Calculated properties

Q: What does DFT-HSE06 give for Fr2CuAgTiSe4 (C222) (in the unit cell of Fr2CuAgTiTe4) (remark: without LO-TO splitting)?
A: The top zone-centre optical mode is 323 cm⁻¹.

Task: estimate the DFT-PBEsol result for Hf6CdAg5 (Cmm2).
Answer: theoretical bandgap 0.00 eV

Task: estimate the DFT-r2SCAN result for hexagonal tungsten disilicide (P6222) (uniaxially strained by -1% along [1-100]).
Answer: frequency of the lowest Γ-point optical mode (negative values denote imaginary frequencies) 161.4 cm⁻¹

Q: What does DFT-HSE06 give for MgHgTe2 (P-4m2) (-0.5% biaxial strain parallel to (001))?
A: The theoretical minimum direct band gap is 1.369 eV, the strain energy is 0.224 meV atom⁻¹ and the average in-plane stress (σ_xx + σ_yy)/2 (tensile > 0) is -0.209 GPa.

Q: What does DFT-PBEsol give for ZnPtPd2 (P4/mmm)?
A: The ρλ perpendicular to the c-axis is 6.684 10⁻¹⁶ Ω m², the out-of-plane (c-axis) ρλ product is 6.354 10⁻¹⁶ Ω m², the VRH Poisson's ratio is 0.378, the longitudinal sound velocity v_l (polycrystalline) is 4.486 km s⁻¹, the aggregate shear-wave velocity V_S is 1.987 km s⁻¹ and the θ_D from the mean sound velocity is 275.0 K.

Task: estimate the HSE06+D3 result for PNO2F6 (Cmmm).
Answer: theoretical minimum direct band gap 5.372 eV

Measurements on unstrained TaPd3 (I4/mmm) find a volume of 15.01 Å³/atom (diffraction).
Task: estimate the WC result for D022 TaPd3 (-1.5% biaxial strain parallel to (001)).
Answer: atomic volume 14.8 Å3/atom

Q: What does PET-OMat-S (machine-learned potential) give for ZrRhPdPt (Pmmm)?
A: The frequency of the lowest Γ-point optical mode (negative values denote imaginary frequencies) is 125.9 cm⁻¹.